Calculated properties

* Mn2Pd3Al (No. 99): r2SCAN net spin moment 1.4 μB per atom
* BaTiO3 (P3m1): PBEsol volume per atom 13 A^3/atom [measured: BaTiO3 (R3m): volume 12.84 Å³/atom (diffraction)]
* Cu2HgGeSe2Te2 (No. 38): r2SCAN volume per atom 26 A^3/atom
* TiFePb (No. 194): PBEsol (remark: not the ground state; doubtful) largest single-site spin moment (m_max) 1.427 μ_B
* InAl4As4Sb (No. 160), under biaxial strain of -0.5% in the (0001) plane: r2SCAN harmonic average of the effective mass of holes over crystal directions 0.267 m_0, energy relative to the unstrained structure 0.595 meV per atom, average of the two in-plane principal stresses (tension taken as positive) -0.748 GPa
* CaIrGaSn (No. 36), at 2 gigapascals: HISS density of states N(E) averaged over approximately EF ± 0.2 eV 0.347 states/eV per atom
* CrNi6Pb (P4/mmm): LDA computed VBM–CBM gap 0.0 eV
* lutetium tantalate (LuTaO4) (No. 36), uniaxial [001] strain of +1%: PBEsol average electron effective mass 1.68 m_0
* Co2FeSi (No. 221): BEEF-vdW formation energy -0.3 eV/atom [measured: Co2FeSi (Fm-3m): formation enthalpy -0.398 eV/atom (powder, 298 K, high-temperature direct synthesis calorimetry)]
* CaAsP2 (No. 2): r2SCAN speed of sound (shear waves, polycrystal) 3.064 km/s, θD^el 363.5 K
* Ru3Al4 (No. 166): MS-PBEl volume per atom 15 A^3/atom
* Ag2CdGeTe3S (No. 1), P1 ordered phase, 50% dissimilar pairs: HSE06 formation energy -0.3 eV/atom
* yttrium oxyiodide (YOI) (No. 166): rev-vdW-DF2 compression modulus 39 GPa
* Pb5GeO8 (No. 2), under biaxial strain of -1% in the (001) plane: r2SCAN+rVV10 d_max from Pb to its first coordination shell 2.539 angstrom, perpendicular strain ε⊥ along the (001) normal 0.978 %
* Ir3Al (No. 140), under biaxial strain of -1% in the (001) plane: r2SCAN a-axis length 5.193 angstrom, c-axis lattice parameter 8.265 angstrom, D_calc 17.99 g/cc, average nearest-neighbor distance ⟨dNN⟩ 2.532 angstrom, minimum distance from Ir to its nearest neighbors 2.511 angstrom, d_max from Ir to its first coordination shell 3.052 angstrom
* ScB4N5 (No. 44): GFN1-xTB (tight binding) (remark: doubtful: it relaxed to a cell whose proportions differ from the given one's by over 8%) computed direct band gap 0.887 eV